Within PET-OMat-S (machine-learned potential), tetragonal Mn2Pd3Al [P4mm] is found to have a single-crystal elastic constant C11 of 113.8 GPa, a single-crystal elastic constant C12 of 134.7 GPa, a single-crystal elastic constant C13 of 107.7 GPa, a single-crystal elastic constant C33 of 176.8 GPa and a single-crystal elastic constant C44 of 65.71 GPa.

andalusite (Al2SiO5) was studied in r2SCAN0, where its computed direct band gap equals 7.930 eV and its median photon energy of the optical transitions equals 16.45 eV. When Al2SiO5 (Pnnm) is measured, the band gap is 9.2 eV (andalusite, 300 K, normal-incidence specular reflectance).

trigonal SrAt2 [P-3m1] was studied in HSE06+D3, where its mass per unit volume equals 5.625 g/cc, its average nearest-neighbour interatomic distance equals 3.381 angstrom, its lattice parameter a equals 4.851 angstrom, its lattice constant c equals 7.353 angstrom and its average nearest-neighbor distance at the 6-coordinate Sr site equals 3.381 angstrom.

cubic CrAs2 [Pa-3] was studied in GGA-PBEsol, where its ΔEf equals 0.1 eV per atom.

Within r2SCAN meta-GGA, AgCo4Ni3 [P3m1] (-0.75% biaxial strain in the (0001) plane) is found to have a density of states within about 0.2 eV of the Fermi energy of 0.928 states/eV per atom, a spin polarization around the Fermi energy of -69.49 %, a maximum local spin moment of 1.888 Bohr magnetons, a total energy per atom referenced to zero strain of 1.712 meV per atom and a half-trace of the in-plane stress tensor (compression negative) of -3.248 GPa.

trigonal HfTiAsSb [P3m1] (P3m1-ordered, unlike-pair fraction 38%) was studied in optB88-vdW (remark: doubtful: it includes the strain energy of another functional's geometry), where its ΔEf equals -0.7 eV per atom.

Within SevenNet-l3i5 (machine-learned potential), orthorhombic Ag3GeTe4 [Pmn21] is found to have a ΔEf of -0.1 eV per atom.

Ir2AgCuAl2 [P4mm] was studied in GGA-PBEsol, where its ΔEf equals -0.4 eV per atom.

La2NiPdZn [Imm2] was studied in r2SCAN meta-GGA, where its lattice parameter a equals 4.494 angstrom, its unit-cell edge length b equals 8.579 angstrom, its lattice constant c equals 5.624 angstrom, its mass per unit volume equals 7.786 g/cc, its average nearest-neighbour interatomic distance equals 2.758 angstrom and its shortest Pd–neighbor distance in the first coordination shell equals 2.734 angstrom.

Within mBEEF, rhombohedral Fe3Sn2 [R-3m] (biaxial ε∥ = -3%, (0001) plane) is found to have a net spin moment of 1.3 μB per atom. In the lab, unstrained Fe3Sn2 (R-3m) shows a net moment of 1.18 μB/atom (roughly, at 5 K).

Within r2SCAN+D3(BJ), triclinic Hf2Pt2S6TeSe [P1] (in the unit cell of Ti2Pt2S6TeSe) is found to have an average nearest-neighbour interatomic distance of 2.433 angstrom and an average distance from the Hf site to its first coordination shell of 2.518 angstrom.

orthorhombic Co2B [Fddd] (FM state) was studied in GGA-PBEsol, where its ΔEf equals -0.3 eV per atom.

Within GGA-PBEsol, tetragonal CaFeAuSi2 [I-4m2] (remark: not the ground state) is found to have a net spin moment of 0.3 μB per atom.

monoclinic Fe2Pt3Co2 [C2/m] was studied in MACE-MPA-0 (machine-learned potential), where its shear modulus (VRH average) equals 81.03 GPa, its modulus of elasticity (Hill average) equals 215.9 GPa, its VRH Poisson's ratio equals 0.332, its polycrystalline longitudinal elastic wave velocity vl equals 4.748 km s⁻¹, its vt (polycrystal) equals 2.381 km s⁻¹ and its Debye temperature (elastic) equals 333.7 K.

monoclinic Mg2Ni2Si3 [C2/m] (at a pressure of 8 GPa) was studied in r2SCAN meta-GGA, where its V/N equals 13 A^3/atom.

Within GGA-PBEsol, monoclinic Ba2SiO2S2 [P21/m] is found to have an electron effective mass m* of 0.67 m₀.

monoclinic Ni2Fe [P2/m] was studied in r2SCAN meta-GGA, where its density of states within about 0.2 eV of the Fermi energy equals 0.751 states/eV per atom, its spin polarization around the Fermi energy equals -64.64 % and its maximum local spin moment equals 2.936 Bohr magnetons.

Within SG4, Rb2SrSn2Se4 [C2/m] (remark: doubtful) is found to have a hole eff. mass (directional harmonic avg.) of 0.557 m₀.

rhombohedral Mg2ZnHg4Te7 [R3m] was studied in HSE06 hybrid DFT, where its computed direct band gap equals 0.646 eV.

orthorhombic CuNiO2 [Pmmm] (+0.5% strain applied along the [010] axis) was studied in HSE06 hybrid DFT, where its density of states within about 0.4 eV of the Fermi energy equals 0.198 states/eV per atom.

antifluorite K2ReCl6 (uniaxially strained by +3% along [001], zero transverse strain) was studied in TASK (remark: not the ground state), where its net spin moment equals 0.3 μB per atom.

tetragonal HgAl8 [I4/mmm] was studied in PET-MAD-S 1.6 (machine-learned potential), where its single-crystal elastic constant C44 equals 26.06 GPa, its VRH Poisson's ratio equals 0.362, its polycrystalline longitudinal elastic wave velocity vl equals 4.965 km s⁻¹, its vt (polycrystal) equals 2.311 km s⁻¹ and its Debye temperature (elastic) equals 303.2 K.

Within r2SCAN meta-GGA, Li3MgTl4 [P-4m2] is found to have a density of states within about 0.2 eV of the Fermi energy of 0.397 states/eV per atom.

Within rVV10, C8H6Cl4 [P-1] is found to have a ΔEf of -0.2 eV per atom.

Within PET-MAD-S 1.6 (machine-learned potential), BaZrP2 [R-3m] is found to have a B0 of 73 GPa.

Within HSE06 hybrid DFT, rhombohedral Cd3ZnS4 [R-3m] is found to have a computed direct band gap of 1.153 eV.

NaYSSe [R3m] (+1.5% shear strain between [0001] and [1-100]) was studied in GGA-PBEsol, where its median photon energy of the optical transitions equals 5.557 eV, its total energy per atom referenced to zero strain equals 0.423 meV per atom and its stress in shear equals 0.387 GPa.

Within GAM, orthorhombic In4AlP4Sb [Imm2] is found to have a B0 of 55 GPa.

Within vdW-DF-cx, trigonal Mg3Pd4Hg2 [P-3m1] (remark: doubtful: it includes the strain energy of another functional's geometry) is found to have a ΔEf of -0.6 eV per atom.

Within PET-MAD-S 1.6 (machine-learned potential), cubic BeSe2 [Pa-3] (at a pressure of 2 GPa) is found to have a V/N of 17 A^3/atom.

Within PET-OMat-S+D3(BJ) (machine-learned potential), monoclinic Ga2SSeTe [Pm] is found to have a shear modulus (VRH average) of 10.13 GPa, a modulus of elasticity (Hill average) of 27.41 GPa, a VRH Poisson's ratio of 0.353, a polycrystalline longitudinal elastic wave velocity vl of 2.941 km s⁻¹, a vt (polycrystal) of 1.402 km s⁻¹ and a Debye temperature (elastic) of 161.9 K.

orthorhombic CaLaAlSn [Amm2] (in the unit cell of CaLaGaSn) was studied in GGA-PBEsol, where its B0 equals 56 GPa.